First-principles data

## tetragonal Ba3Sc2O5F2 (I4/mmm), (100) surface, outermost layer Ba3Sc2O5F2, subsurface Ba3Sc2O5F2, from the bulk band edges
HSE06 results
E_vac − E_VBM: 4.8 eV

## monoclinic C4H12N2O6V2 (P21/c), (101) surface, outermost layer a half-occupied layer of O2H2, subsurface H (out of VCNH), H (out of COH3), COH2 (out of COH3), VCN (out of VCNH), a half-occupied layer of O2H2 and O2H2, from the bulk band edges
HSE06 results
E_vac − E_VBM: 7.9 eV

## cubic LaScF6 (Fm-3m), (100) surface, outermost layer F, subsurface LaScF4, from the bulk band edges
HSE06 results
E_vac − E_VBM: 11.2 eV

## Ca2Ge3O8 (C2/m), (31-1) surface, ending in 2 O over Ge, from the bulk band edges
r2SCAN results
E_vac − E_VBM: 7.1 eV

## orthorhombic Y2ZrS5 (Pnma), (001) surface, outermost layer S, subsurface 3 S, from the bulk band edges
r2SCAN results
E_vac − E_VBM: 6.3 eV

## orthorhombic Ba2MgAs2 (Cmc21), (100) surface, outermost layer Ba2MgAs2, subsurface Ba2MgAs2, from the bulk band edges
HSE06 results
E_vac − E_VBM: 3.7 eV

## cubic Zn4P6N12Se (I-43m), (211) surface, outermost layer a half-occupied layer of N, subsurface N, from the bulk band edges
r2SCAN results
E_vac − E_VBM: 7.0 eV

## tetragonal ordered In0.5Al0.5Sb (I-42d), (101) surface, outermost layer a half-occupied layer of Sb, subsurface In, from the bulk band edges
HSE06 results
E_vac − E_VBM: 4.8 eV

## double perovskite Ba2CaTeO6, (111) surface, outermost layer a half-occupied layer of Ca, subsurface Ba, from the bulk band edges
r2SCAN results
E_vac − E_VBM: 3.5 eV

## double perovskite Sr2NdBiO6, (11-3) surface, outermost layer 3 O, subsurface O, from the bulk band edges
HSE06 results
remark: 4f levels left out
E_vac − E_VBM: 7.0 eV

## CdZn4Te4Se (Imm2), (100) surface, ending in CdZn4Te4Se over CdZn4Te4Se, from the bulk band edges
r2SCAN+rVV10 results
E_vac − E_VBM: 5.5 eV

## orthorhombic NpI3 (Cmcm), (041) surface, outermost layer I, subsurface I, I, Np and I, from the bulk band edges
r2SCAN+rVV10 results
E_vac − E_VBM: 5.7 eV

## orthorhombic TaSbO4 (Pnna), (010) surface, outermost layer a half-occupied layer of Sb, subsurface O, from the bulk band edges
r2SCAN results
E_vac − E_VBM: 5.5 eV

## chalcopyrite AgGaS2, (101) surface, outermost layer Ag, subsurface S, from the bulk band edges
r2SCAN results
E_vac − E_VBM: 5.8 eV

## orthorhombic SrIn2Se4 (Fddd), (011) surface, outermost layer 4 Se, subsurface In, In and 2 Sr, from the bulk band edges
HSE06 results
E_vac − E_VBM: 6.5 eV

## monoclinic Cu2Ga2Se3S (C2), (110) surface, outermost layer Cu, subsurface Se, from the bulk band edges
r2SCAN results
E_vac − E_VBM: 5.0 eV

## orthorhombic Sr2ZrO4 (Pbam), (010) surface, outermost layer SrO, subsurface O, from the bulk band edges
HSE06 results
E_vac − E_VBM: 5.1 eV

## α-GaGeTe, (0001) surface, outermost layer Te, subsurface Ga, from the bulk band edges
r2SCAN+rVV10 results
E_vac − E_VBM: 4.5 eV

## orthorhombic MgFeCrO4 (Imma), (101) surface, outermost layer a half-occupied layer of Fe, subsurface Mg, from the bulk band edges
r2SCAN+U results
E_vac − E_VBM: 3.9 eV

## K3SbSe3 (P213), (100) surface, ending in Se over 2 K, from the bulk band edges
HSE06 results
E_vac − E_VBM: 4.7 eV

## tetragonal Ag2CuPSe4 (I-4), (001) surface, outermost layer Cu (out of AgCu), subsurface 2 Se, from the bulk band edges
HSE06 results
E_vac − E_VBM: 5.5 eV

## orthorhombic Ba2WO5 (Pnma), (101) surface, outermost layer 2 O, subsurface Ba, from the bulk band edges
r2SCAN results
E_vac − E_VBM: 4.9 eV

## monoclinic CuWO3F2 (P21/m), (010) surface, outermost layer a half-occupied layer of Cu, subsurface OF, from the bulk band edges
r2SCAN results
E_vac − E_VBM: 8.4 eV

## orthorhombic Sb2Se3, (100) surface, outermost layer Se, subsurface Sb, from the bulk band edges
HSE06 results
E_vac − E_VBM: 5.5 eV
observed: ionisation energy = 5.13 eV (orthorhombic, Pbnm setting, (100) face, XPS valence band edge and secondary electron cut-off)

## triclinic NaCuZr2F11 (P-1), (001) surface, outermost layer a half-occupied layer of Na, subsurface F, from the bulk band edges
r2SCAN results
E_vac − E_VBM: 7.3 eV

## monoclinic CoP2 (P21/c), (001) surface, outermost layer P, subsurface P and Co, from the bulk band edges
HSE06 results
E_vac − E_VBM: 5.6 eV

## monoclinic AgPtTeO6 (C2/c), (112) surface, outermost layer 2 O, subsurface 2 O and PtTe, from the bulk band edges
r2SCAN results
E_vac − E_VBM: 6.6 eV

## orthorhombic La4N2S3 (Pnnm), (010) surface, outermost layer S, subsurface La, from the bulk band edges
r2SCAN results
E_vac − E_VBM: 4.6 eV

## orthorhombic CsBeAsO4 (Pna21), (010) surface, outermost layer O, subsurface Cs, O and Be, from the bulk band edges
r2SCAN results
E_vac − E_VBM: 5.9 eV

## α-cristobalite SiO2 (P41212), (101) surface, outermost layer O, subsurface SiO, from the bulk band edges
HSE06 results
E_vac − E_VBM: 8.6 eV
observed: SiO2 (amorphous): ionisation energy = 9.4 eV

## cubic CdSc2Se4 (Fd-3m), (100) surface, outermost layer a half-occupied layer of Cd, subsurface 2 Se, from the bulk band edges
r2SCAN+rVV10 results
E_vac − E_VBM: 5.9 eV

## hexagonal Ba3ZnTiWO9 (P63mc), (10-10) surface, outermost layer a half-occupied layer of Ba2Zn2, subsurface O, from the bulk band edges
r2SCAN results
E_vac − E_VBM: 4.8 eV